Relaxed structures from a DFT study of Li on B's site in BAs (F-43m)

They can include metastable forms and reference structures, such as a clean host or a free molecule. Learned potentials proposed many of the starting structures, and made any amorphous part.

A periodic cell (As64B63Li, charge -1, net moment 1 μB), relaxed in r2SCAN:
128
Lattice="-9.5689 0 9.5689 0 9.5689 9.5689 -9.5689 9.5689 0" pbc="T T T"
As -3.587 3.587 3.588
As -5.983 5.982 3.587
As -8.373 8.377 3.582
As -10.763 10.764 3.584
B -4.785 4.784 4.784
B -7.18 7.18 4.783
B -9.569 9.569 4.781
B -11.958 11.958 4.785
As -5.983 3.586 5.982
As -8.373 5.979 5.98
As -3.587 5.982 5.982
As -10.765 8.374 5.98
As -5.979 8.373 5.979
As -13.16 10.765 5.981
As -8.373 10.764 5.98
As -10.765 13.159 5.98
B -7.181 4.781 7.181
B -9.569 7.176 7.176
B -4.784 7.18 7.18
B -11.962 9.568 7.176
B -7.176 9.569 7.176
B -14.357 11.956 7.182
B -9.568 11.961 7.176
B -11.957 14.356 7.182
As -8.377 3.579 8.377
As -10.764 5.979 8.373
As -5.98 5.979 8.372
As -13.159 8.373 8.373
As -8.372 8.372 8.372
As -3.582 8.377 8.373
As -15.56 10.756 8.374
As -10.766 10.765 8.372
As -5.98 10.764 8.373
As -13.159 13.158 8.374
As -8.373 13.159 8.373
As -10.757 15.559 8.372
Li -9.558 0.006 9.557
B -9.569 4.781 9.569
B -4.785 4.785 9.571
B -11.962 7.175 9.568
B -7.176 7.176 9.569
B -14.356 9.567 9.568
B -9.569 9.568 9.569
B -4.781 9.569 9.568
B -16.73 11.974 9.585
B -11.962 11.961 9.569
B -7.176 11.962 9.568
B -9.568 14.355 9.568
B -11.974 16.731 9.58
As -10.763 3.582 10.763
As -13.16 5.98 10.765
As -8.374 5.98 10.764
As -15.56 8.373 10.758
As -10.766 8.371 10.765
As -5.98 8.374 10.764
As -13.159 10.763 10.763
As -8.372 10.765 10.765
As -3.585 10.765 10.763
As -15.539 13.167 10.763
As -10.764 13.158 10.763
As -5.981 13.159 10.765
As -13.167 15.54 10.762
As -8.373 15.559 10.756
As -10.847 17.875 10.846
As -17.874 10.843 10.852
B -11.957 4.783 11.957
B -7.177 4.783 11.961
B -14.356 7.181 11.956
B -9.568 7.176 11.962
B -4.783 7.177 11.961
B -16.725 9.586 11.979
B -11.962 9.569 11.961
B -7.176 9.568 11.962
B -19.117 11.986 11.986
B -14.353 11.961 11.961
B -9.57 11.961 11.961
B -4.785 11.958 11.958
B -11.96 14.354 11.96
B -7.182 14.356 11.957
B -9.581 16.731 11.973
B -11.983 19.121 11.983
As -10.766 5.98 13.159
As -13.159 8.373 13.158
As -8.373 8.373 13.158
As -15.537 10.762 13.169
As -10.764 10.763 13.158
As -5.981 10.765 13.159
As -17.948 13.173 13.174
As -13.157 13.157 13.156
As -8.374 13.158 13.158
As -10.763 15.54 13.166
As -15.55 15.55 13.156
As -13.173 17.948 13.172
B -11.957 7.181 14.356
B -14.354 9.573 14.353
B -9.569 9.567 14.356
B -16.744 11.962 14.352
B -11.961 11.96 14.352
B -7.182 11.956 14.357
B -19.131 14.354 14.354
B -14.352 14.353 14.352
B -9.572 14.354 14.353
B -16.743 16.743 14.351
B -11.961 16.746 14.351
B -14.354 19.132 14.353
As -13.17 10.762 15.537
As -10.763 13.167 15.539
As -17.945 15.537 15.536
As -15.537 17.945 15.537
As -10.759 8.373 15.559
As -8.375 10.756 15.56
As -15.55 13.156 15.55
As -13.156 15.55 15.55
B -11.98 9.586 16.724
B -14.352 11.961 16.744
B -9.585 11.974 16.729
B -16.743 14.352 16.743
B -11.961 14.352 16.745
B -19.107 16.72 16.72
B -14.352 16.743 16.742
B -16.722 19.107 16.722
As -10.853 10.844 17.873
As -13.174 13.173 17.948
As -15.536 15.537 17.945
As -17.878 17.873 17.878
B -11.987 11.986 19.116
B -14.354 14.354 19.131
B -16.72 16.72 19.106

A periodic cell (As27B26Li, charge +1, net moment 1 μB), relaxed in HSE06 with forces of up to 0.15 eV/Å left:
54
Lattice="-7.1767 0 7.1767 0 7.1767 7.1767 -7.1767 7.1767 0" pbc="T T T"
B -2.402 0.029 2.414
B -4.777 2.401 2.403
B -0.015 2.396 2.386
B -7.154 4.772 2.416
B -4.791 7.158 2.38
As -3.578 3.599 3.592
As -5.974 5.987 3.608
As -8.368 8.383 3.607
B -7.174 2.412 4.781
B -2.388 2.406 4.789
B -9.566 4.79 4.79
B -4.772 4.79 4.787
B -11.946 7.189 4.783
B -7.17 7.186 4.795
As -5.982 3.611 5.975
As -8.368 5.987 5.982
As -3.609 6.006 5.987
As -10.748 8.373 5.977
As -5.973 8.381 5.986
As -8.348 10.744 5.986
Li -1.041 6.137 6.136
B -4.8 2.381 7.129
B -9.574 2.416 7.172
B -11.939 4.78 7.173
B -7.172 4.799 7.183
B -2.398 4.778 7.176
B -9.557 7.184 7.182
B -4.782 7.196 7.195
B -7.16 9.571 7.195
As -8.373 3.606 8.37
As -10.75 5.982 8.369
As -5.978 5.994 8.374
As -13.121 8.419 8.434
As -8.362 8.376 8.375
As -3.581 8.39 8.374
As -10.773 10.76 8.413
As -5.966 10.772 8.375
As -8.412 13.114 8.529
B -9.563 4.793 9.575
B -4.787 4.801 9.571
B -7.161 7.194 9.573
B -9.555 9.57 9.57
As -8.357 5.995 10.746
As -10.765 8.399 10.765
As -5.975 8.383 10.776
As -13.135 10.764 10.765
As -8.374 10.766 10.784
As -10.77 13.156 10.784
B -9.575 7.218 11.946
B -14.304 11.957 11.947
B -11.955 9.576 11.968
As -8.362 8.461 13.182
As -10.758 10.774 13.166
As -13.077 13.156 13.177

A periodic cell (As27B26Li), relaxed in HSE06 with forces of up to 0.10 eV/Å left:
54
Lattice="-7.1767 0 7.1767 0 7.1767 7.1767 -7.1767 7.1767 0" pbc="T T T"
B -4.776 2.402 2.398
B -0.005 2.392 2.393
B -7.165 4.777 2.425
B -9.573 7.191 2.424
B -4.794 7.17 2.388
As -3.576 3.602 3.593
As -5.968 5.984 3.614
As -8.37 8.387 3.614
B -7.192 2.415 4.777
B -9.567 4.789 4.79
B -4.768 4.79 4.802
B -11.94 7.167 4.777
B -7.168 7.187 4.802
B -9.564 9.588 4.803
As -5.987 3.6 5.977
As -8.369 5.987 5.987
As -3.594 6.014 5.991
As -10.757 8.368 5.977
As -5.968 8.385 5.989
As -8.339 10.759 5.99
Li -1.016 6.162 6.16
B -4.828 2.352 7.141
B -9.562 2.414 7.151
B -7.17 4.796 7.188
B -9.561 7.185 7.189
B -4.774 7.201 7.201
B -7.154 9.579 7.201
B -9.557 11.971 7.193
As -8.373 3.598 8.372
As -10.76 5.981 8.37
As -5.974 5.995 8.376
As -13.176 8.364 8.424
As -8.36 8.38 8.376
As -3.563 8.395 8.375
As -10.774 10.757 8.405
As -5.961 10.79 8.375
As -8.345 13.181 8.511
B -9.557 4.799 9.577
B -4.783 4.799 9.576
B -7.157 7.198 9.578
B -9.556 9.572 9.575
As -8.352 6 10.756
As -10.766 8.389 10.766
As -5.968 8.387 10.783
As -13.145 10.763 10.765
As -8.363 10.77 10.782
As -10.763 13.168 10.781
B -9.568 7.242 11.95
B -11.949 9.582 11.969
B -14.281 11.963 11.951
As -8.322 8.433 13.201
As -10.756 10.776 13.176
As -13.106 13.201 13.196
B -11.943 11.967 14.327

A periodic cell (As27B26Li, charge -1, net moment 1 μB), relaxed in HSE06:
54
Lattice="-7.1767 0 7.1767 0 7.1767 7.1767 -7.1767 7.1767 0" pbc="T T T"
Li -7.17 7.174 0.036
As -3.584 3.587 3.575
As -5.977 5.981 3.579
As -8.366 8.37 3.58
B -4.782 4.783 4.784
B -7.171 7.175 4.783
B -9.563 9.567 4.783
As -5.984 3.578 5.969
As -8.37 5.977 5.973
As -3.577 5.987 5.968
As -10.767 8.363 5.968
As -5.974 8.374 5.973
As -8.36 10.77 5.968
B -4.774 2.396 7.167
B -7.171 4.781 7.174
B -2.391 4.778 7.167
B -9.566 7.175 7.175
B -4.778 7.175 7.174
B -7.172 9.57 7.175
As -8.367 3.577 8.356
As -10.77 5.978 8.357
As -5.977 5.981 8.365
As -8.367 8.37 8.364
As -3.574 8.372 8.357
As -10.759 10.764 8.374
As -5.975 10.774 8.357
As -13.069 8.454 8.476
As -8.453 13.074 8.476
B -9.56 4.785 9.557
B -4.783 4.786 9.568
B -11.934 7.186 9.586
B -7.172 7.176 9.568
B -14.336 9.59 9.587
B -9.56 9.564 9.569
B -4.784 9.564 9.558
B -7.184 11.939 9.584
B -9.587 14.342 9.588
As -8.367 5.98 10.763
As -10.75 8.363 10.77
As -5.977 8.37 10.764
As -13.16 10.774 10.77
As -8.359 10.755 10.769
As -10.77 13.162 10.77
B -9.57 7.2 11.944
B -7.199 9.573 11.944
B -14.323 11.954 11.944
B -11.949 14.327 11.943
B -11.952 9.571 11.958
B -9.567 11.955 11.958
As -8.405 8.409 13.108
As -13.115 13.117 13.105
As -10.76 10.764 13.164
B -9.571 9.575 14.315
B -11.95 11.953 14.314

A periodic cell (As27B26Li, charge -2), relaxed in HSE06:
54
Lattice="-7.1767 0 7.1767 0 7.1767 7.1767 -7.1767 7.1767 0" pbc="T T T"
Li -7.177 7.18 0.061
As -3.587 3.59 3.575
As -5.986 5.987 3.564
As -8.366 8.368 3.564
B -4.791 4.791 4.782
B -7.176 7.178 4.784
B -9.56 9.564 4.782
As -5.978 3.577 5.975
As -8.373 5.979 5.976
As -3.576 5.979 5.974
As -10.775 8.377 5.974
As -5.978 8.376 5.977
As -8.374 10.78 5.975
B -7.173 4.781 7.179
B -9.572 7.181 7.178
B -4.78 7.175 7.178
B -11.939 9.592 7.205
B -7.18 9.574 7.178
B -9.589 11.941 7.206
As -8.366 3.57 8.363
As -10.781 5.987 8.364
As -5.977 5.98 8.373
As -13.091 8.435 8.413
As -8.374 8.376 8.374
As -3.57 8.369 8.364
As -10.765 10.766 8.361
As -5.986 10.785 8.362
As -8.438 13.097 8.412
B -9.562 4.79 9.556
B -11.946 7.208 9.586
B -7.176 7.177 9.577
B -14.321 9.582 9.583
B -9.57 9.573 9.582
B -4.79 9.566 9.556
B -7.207 11.95 9.582
B -11.959 11.96 9.582
B -9.583 14.324 9.587
As -8.374 5.98 10.773
As -10.758 8.358 10.771
As -5.978 8.376 10.772
As -13.174 10.772 10.771
As -8.355 10.76 10.771
As -10.771 13.174 10.772
B -9.575 7.207 11.957
B -11.956 9.575 11.965
B -7.205 9.575 11.959
B -14.323 11.958 11.959
B -9.573 11.956 11.965
B -11.954 14.325 11.958
As -8.398 8.396 13.113
As -13.132 13.136 13.114
As -10.765 10.765 13.174
B -9.567 9.569 14.319
B -11.962 11.964 14.319

A periodic cell (As27B26Li, charge +2, net moment 2 μB), relaxed in HSE06:
54
Lattice="-7.1767 0 7.1767 0 7.1767 7.1767 -7.1767 7.1767 0" pbc="T T T"
B -4.756 4.779 0.026
B -2.396 0.037 2.422
B -4.771 2.407 2.409
B -0.013 2.399 2.395
B -7.147 4.778 2.423
B -2.388 4.791 2.402
B -4.785 7.159 2.392
As -3.576 3.602 3.598
As -5.972 5.991 3.617
As -8.361 8.387 3.617
B -4.758 0.035 4.781
B -7.142 2.421 4.781
B -2.388 2.407 4.791
B -9.559 4.794 4.804
B -4.771 4.79 4.791
B -7.166 7.189 4.801
As -5.973 3.617 5.986
As -8.361 5.994 5.992
As -3.616 6.004 5.995
As -10.738 8.38 5.986
As -5.971 8.383 5.994
As -8.352 10.737 5.996
Li -1.047 6.128 6.127
B -4.798 2.381 7.136
B -9.572 2.425 7.203
B -7.168 4.803 7.189
B -9.555 7.185 7.188
B -4.777 7.204 7.201
B -7.153 9.573 7.202
B -9.577 11.953 7.18
As -8.363 3.614 8.38
As -10.743 5.99 8.379
As -5.973 5.999 8.376
As -13.117 8.421 8.442
As -8.359 8.379 8.377
As -3.58 8.393 8.385
As -10.773 10.76 8.422
As -5.966 10.772 8.386
As -8.41 13.119 8.524
B -4.784 4.808 9.576
B -7.156 7.198 9.573
B -9.549 9.57 9.576
As -8.356 5.999 10.735
As -10.77 8.408 10.766
As -5.968 8.386 10.771
As -13.127 10.765 10.768
As -8.376 10.774 10.786
As -10.754 13.152 10.784
B -9.582 7.197 11.943
B -14.337 11.948 11.943
B -11.951 9.582 11.982
As -8.426 8.518 13.114
As -13.017 13.099 13.11
As -10.753 10.777 13.173

A periodic cell (As27B26Li, charge +2), relaxed in HSE06:
54
Lattice="-7.1767 0 7.1767 0 7.1767 7.1767 -7.1767 7.1767 0" pbc="T T T"
B -2.395 0.048 2.41
B -4.774 2.405 2.409
B -0.017 2.398 2.381
B -7.138 4.776 2.416
B -4.789 7.155 2.374
As -3.576 3.602 3.593
As -5.972 5.993 3.606
As -8.361 8.385 3.607
B -4.774 0.04 4.799
B -7.152 2.408 4.797
B -2.383 2.409 4.785
B -9.557 4.798 4.799
B -4.771 4.794 4.784
B -7.167 7.188 4.793
As -5.971 3.62 5.983
As -8.361 5.995 5.987
As -3.614 6.009 5.989
As -10.738 8.385 5.985
As -5.972 8.382 5.987
As -8.345 10.738 5.989
Li -1.049 6.126 6.133
B -4.787 2.394 7.135
B -9.566 2.414 7.188
B -11.937 4.787 7.189
B -7.168 4.802 7.185
B -2.4 4.776 7.171
B -9.554 7.187 7.185
B -4.781 7.201 7.198
B -7.154 9.572 7.198
As -8.368 3.614 8.373
As -10.742 5.986 8.372
As -5.976 5.999 8.373
As -8.358 8.377 8.374
As -3.584 8.395 8.377
As -10.77 10.763 8.423
As -5.962 10.769 8.377
As -13.085 8.456 8.456
As -8.467 13.059 8.57
B -9.56 4.795 9.582
B -4.785 4.809 9.57
B -7.155 7.199 9.573
B -9.546 9.572 9.569
As -8.35 6.001 10.743
As -10.759 8.408 10.766
As -5.973 8.388 10.775
As -13.127 10.768 10.764
As -8.38 10.759 10.795
As -10.776 13.148 10.797
B -9.568 7.212 11.952
B -11.954 9.577 11.972
B -14.308 11.963 11.953
As -8.385 8.48 13.165
As -10.756 10.774 13.166
As -13.055 13.129 13.158

A periodic cell (As27B26Li, charge +1, net moment 1 μB), relaxed in DD-RSH-CAM with forces of up to 0.11 eV/Å left:
54
Lattice="-7.1767 0 7.1767 0 7.1767 7.1767 -7.1767 7.1767 0" pbc="T T T"
B -2.401 0.028 2.413
B -4.777 2.402 2.403
B -0.012 2.394 2.383
B -7.155 4.773 2.416
B -4.793 7.161 2.378
As -3.578 3.6 3.592
As -5.974 5.987 3.606
As -8.367 8.383 3.606
B -7.174 2.411 4.783
B -2.387 2.406 4.789
B -9.566 4.791 4.79
B -4.773 4.791 4.787
B -11.946 7.189 4.784
B -7.17 7.186 4.794
As -5.982 3.611 5.976
As -8.368 5.987 5.983
As -3.609 6.006 5.987
As -10.748 8.374 5.977
As -5.973 8.381 5.986
As -8.348 10.744 5.986
Li -1.043 6.135 6.135
B -4.801 2.38 7.131
B -9.572 2.415 7.171
B -11.94 4.782 7.173
B -7.172 4.799 7.183
B -2.398 4.778 7.176
B -9.557 7.184 7.183
B -4.782 7.196 7.195
B -7.16 9.571 7.195
As -8.372 3.606 8.37
As -10.751 5.983 8.369
As -5.978 5.995 8.374
As -13.13 8.41 8.423
As -8.362 8.376 8.375
As -3.581 8.39 8.374
As -10.774 10.759 8.413
As -5.966 10.773 8.375
As -8.409 13.118 8.524
B -9.563 4.793 9.575
B -4.787 4.801 9.571
B -7.161 7.194 9.574
B -9.554 9.57 9.571
As -8.357 5.996 10.747
As -10.765 8.397 10.765
As -5.974 8.384 10.776
As -13.137 10.763 10.764
As -8.373 10.766 10.785
As -10.77 13.157 10.785
B -9.574 7.219 11.947
B -14.303 11.958 11.949
B -11.954 9.577 11.968
As -8.357 8.456 13.188
As -10.758 10.774 13.168
As -13.082 13.162 13.183

A periodic cell (As27B26Li), relaxed in DD-RSH-CAM:
54
Lattice="-7.1767 0 7.1767 0 7.1767 7.1767 -7.1767 7.1767 0" pbc="T T T"
B -4.775 2.402 2.398
B -0.002 2.389 2.39
B -7.166 4.778 2.424
B -9.572 7.191 2.423
B -4.796 7.173 2.385
As -3.576 3.602 3.593
As -5.968 5.985 3.613
As -8.369 8.387 3.612
B -7.192 2.415 4.779
B -9.567 4.789 4.791
B -4.768 4.79 4.801
B -11.94 7.168 4.779
B -7.168 7.187 4.801
B -9.563 9.587 4.802
As -5.986 3.6 5.977
As -8.369 5.987 5.987
As -3.594 6.014 5.991
As -10.757 8.369 5.978
As -5.968 8.385 5.989
As -8.339 10.759 5.989
Li -1.02 6.159 6.159
B -4.829 2.352 7.142
B -9.56 2.412 7.15
B -7.17 4.796 7.188
B -9.561 7.185 7.189
B -4.774 7.201 7.201
B -7.154 9.579 7.201
B -9.558 11.97 7.193
As -8.372 3.597 8.372
As -10.76 5.982 8.37
As -5.974 5.995 8.376
As -13.183 8.356 8.412
As -8.36 8.38 8.376
As -3.562 8.395 8.375
As -10.775 10.756 8.405
As -5.961 10.791 8.375
As -8.343 13.184 8.505
B -9.557 4.799 9.576
B -4.783 4.799 9.576
B -7.156 7.198 9.578
B -9.556 9.572 9.576
As -8.352 6 10.757
As -10.767 8.387 10.767
As -5.968 8.388 10.784
As -13.147 10.762 10.765
As -8.362 10.77 10.783
As -10.763 13.169 10.782
B -9.567 7.243 11.952
B -11.949 9.583 11.97
B -14.28 11.965 11.953
As -8.314 8.427 13.208
As -10.756 10.776 13.178
As -13.111 13.209 13.203
B -11.945 11.969 14.327

A periodic cell (As27B26Li, charge -1, net moment 1 μB), relaxed in DD-RSH-CAM:
54
Lattice="-7.1767 0 7.1767 0 7.1767 7.1767 -7.1767 7.1767 0" pbc="T T T"
Li -7.17 7.174 0.039
As -3.584 3.587 3.575
As -5.977 5.981 3.578
As -8.366 8.369 3.579
B -4.782 4.783 4.783
B -7.171 7.175 4.783
B -9.563 9.567 4.783
As -5.983 3.578 5.969
As -8.37 5.977 5.973
As -3.576 5.987 5.968
As -10.767 8.363 5.968
As -5.974 8.374 5.973
As -8.36 10.771 5.968
B -4.774 2.396 7.168
B -7.171 4.781 7.174
B -2.392 4.778 7.167
B -9.566 7.175 7.175
B -4.778 7.175 7.174
B -7.172 9.57 7.175
As -8.366 3.576 8.356
As -10.77 5.978 8.357
As -5.977 5.981 8.364
As -8.367 8.371 8.364
As -3.574 8.372 8.357
As -10.759 10.764 8.372
As -5.976 10.775 8.357
As -13.071 8.452 8.472
As -8.451 13.076 8.473
B -9.56 4.785 9.557
B -4.783 4.786 9.568
B -11.935 7.186 9.586
B -7.172 7.176 9.568
B -14.336 9.589 9.586
B -9.56 9.564 9.569
B -4.784 9.564 9.557
B -7.184 11.94 9.584
B -9.586 14.342 9.587
As -8.367 5.98 10.763
As -10.749 8.362 10.77
As -5.977 8.37 10.764
As -13.161 10.774 10.771
As -8.358 10.755 10.769
As -10.771 13.163 10.771
B -9.569 7.2 11.945
B -7.199 9.572 11.945
B -14.323 11.955 11.945
B -11.95 14.327 11.944
B -11.952 9.571 11.958
B -9.567 11.955 11.958
As -8.401 8.406 13.111
As -13.118 13.121 13.108
As -10.76 10.764 13.165
B -9.57 9.574 14.315
B -11.951 11.954 14.314

A periodic cell (As27B26Li, charge -2), relaxed in DD-RSH-CAM:
54
Lattice="-7.1767 0 7.1767 0 7.1767 7.1767 -7.1767 7.1767 0" pbc="T T T"
Li -7.177 7.18 0.061
As -3.587 3.59 3.575
As -5.986 5.987 3.564
As -8.366 8.368 3.564
B -4.791 4.791 4.782
B -7.176 7.178 4.784
B -9.56 9.564 4.782
As -5.978 3.577 5.975
As -8.373 5.979 5.976
As -3.576 5.979 5.974
As -10.775 8.377 5.974
As -5.978 8.376 5.977
As -8.374 10.78 5.975
B -7.173 4.781 7.179
B -9.572 7.181 7.178
B -4.78 7.175 7.178
B -11.939 9.592 7.205
B -7.18 9.574 7.178
B -9.589 11.941 7.206
As -8.366 3.57 8.363
As -10.781 5.987 8.364
As -5.977 5.98 8.373
As -13.091 8.435 8.413
As -8.374 8.376 8.374
As -3.57 8.369 8.364
As -10.765 10.766 8.361
As -5.986 10.785 8.362
As -8.438 13.097 8.412
B -9.562 4.79 9.556
B -11.946 7.208 9.586
B -7.176 7.177 9.577
B -14.321 9.582 9.583
B -9.57 9.573 9.582
B -4.79 9.566 9.556
B -7.207 11.95 9.582
B -11.959 11.96 9.582
B -9.583 14.324 9.587
As -8.374 5.98 10.773
As -10.758 8.358 10.771
As -5.978 8.376 10.772
As -13.174 10.772 10.771
As -8.355 10.76 10.771
As -10.771 13.174 10.772
B -9.575 7.207 11.957
B -11.956 9.575 11.965
B -7.205 9.575 11.959
B -14.323 11.958 11.959
B -9.573 11.956 11.965
B -11.954 14.325 11.958
As -8.398 8.396 13.113
As -13.132 13.136 13.114
As -10.765 10.765 13.174
B -9.567 9.569 14.319
B -11.962 11.964 14.319

A periodic cell (As27B26Li, charge +2, net moment 2 μB), relaxed in DD-RSH-CAM:
54
Lattice="-7.1767 0 7.1767 0 7.1767 7.1767 -7.1767 7.1767 0" pbc="T T T"
B -4.758 4.781 0.025
B -2.394 0.036 2.42
B -4.771 2.406 2.408
B -0.011 2.398 2.393
B -7.147 4.778 2.422
B -4.788 7.161 2.389
As -3.576 3.602 3.598
As -5.972 5.991 3.615
As -8.359 8.387 3.615
B -4.76 0.033 4.783
B -7.141 2.419 4.784
B -2.388 2.406 4.79
B -9.558 4.793 4.805
B -4.771 4.791 4.79
B -7.166 7.189 4.801
As -5.973 3.617 5.987
As -8.361 5.994 5.992
As -3.615 6.004 5.995
As -10.739 8.38 5.986
As -5.971 8.383 5.994
As -8.352 10.737 5.996
Li -1.05 6.126 6.127
B -4.798 2.38 7.137
B -9.569 2.424 7.201
B -7.167 4.803 7.189
B -9.555 7.185 7.188
B -4.776 7.204 7.201
B -7.154 9.573 7.202
B -9.577 11.953 7.18
As -8.362 3.614 8.38
As -10.745 5.99 8.379
As -5.973 5.999 8.376
As -13.126 8.414 8.432
As -8.359 8.378 8.377
As -3.579 8.393 8.385
As -10.773 10.759 8.421
As -5.966 10.772 8.386
As -8.405 13.122 8.518
B -9.565 4.792 9.579
B -4.784 4.808 9.577
B -7.156 7.198 9.573
B -9.549 9.57 9.577
As -8.356 6 10.736
As -10.771 8.407 10.766
As -5.968 8.386 10.772
As -13.128 10.765 10.769
As -8.375 10.772 10.788
As -10.754 13.153 10.785
B -9.58 7.2 11.944
B -14.336 11.95 11.944
B -11.951 9.583 11.982
As -8.416 8.51 13.123
As -13.026 13.107 13.119
As -10.753 10.777 13.175

A periodic cell (As27B26Li, charge +2), relaxed in DD-RSH-CAM:
54
Lattice="-7.1767 0 7.1767 0 7.1767 7.1767 -7.1767 7.1767 0" pbc="T T T"
B -2.394 0.048 2.409
B -4.774 2.405 2.409
B -0.016 2.397 2.38
B -7.139 4.777 2.415
B -4.79 7.156 2.373
As -3.576 3.602 3.594
As -5.972 5.994 3.605
As -8.36 8.385 3.606
B -4.774 0.041 4.8
B -7.151 2.408 4.798
B -2.382 2.409 4.785
B -9.558 4.797 4.799
B -4.771 4.795 4.784
B -7.167 7.188 4.793
As -5.971 3.621 5.984
As -8.361 5.995 5.987
As -3.615 6.008 5.99
As -10.737 8.385 5.985
As -5.972 8.382 5.986
As -8.346 10.738 5.99
Li -1.053 6.122 6.13
B -4.788 2.393 7.136
B -9.566 2.415 7.189
B -11.937 4.787 7.19
B -7.168 4.803 7.186
B -2.4 4.777 7.172
B -9.554 7.187 7.186
B -4.781 7.201 7.198
B -7.154 9.572 7.198
As -8.367 3.614 8.374
As -10.742 5.986 8.373
As -5.975 5.998 8.374
As -13.095 8.446 8.446
As -8.358 8.378 8.375
As -3.584 8.395 8.378
As -10.771 10.762 8.421
As -5.963 10.77 8.379
As -8.458 13.067 8.561
B -9.56 4.795 9.582
B -4.784 4.808 9.571
B -7.155 7.199 9.573
B -9.547 9.572 9.57
As -8.35 6.001 10.743
As -10.76 8.407 10.767
As -5.973 8.388 10.776
As -13.128 10.767 10.765
As -8.379 10.76 10.796
As -10.775 13.149 10.797
B -9.568 7.21 11.953
B -11.953 9.578 11.971
B -14.309 11.963 11.953
As -8.383 8.479 13.169
As -10.755 10.774 13.167
As -13.056 13.132 13.163
